rev-vdW-DF2 run on TaSSe (#186), at 1 GPa finished: atomic volume = 20 Å^3/atom
GGA-PBEsol run on BiAgCs₂IBr₅ (#107), at 2 GPa finished: atomic volume = 34 Å^3/atom
PET-OMat-S (machine-learned potential) run on PdLi₂O₂ (#71) finished: atomic volume = 11 Å^3/atom [measured: volume = 10.41 Å³/atom (diffraction)]
SevenNet-0 (machine-learned potential) run on orthorhombic Ni₂Si finished: atomic volume = 11 Å^3/atom [measured: volume = 10.87 Å³/atom (diffraction)]
r²SCAN run on Zr₂CaSrO₆ (#121) finished: atomic volume = 14 Å^3/atom
r²SCAN run on InGa4Sb5 (I-4m2) finished: atomic volume = 30 Å^3/atom
r²SCAN run on Ti₂CSn MAX phase finished: atomic volume = 15 Å^3/atom
GFN1-xTB (tight binding) run on Ti3MoS7Se (P3m1) (remark: doubtful: it relaxed to a cell whose proportions differ from the given one's by over 8%) finished: atomic volume = 18 Å^3/atom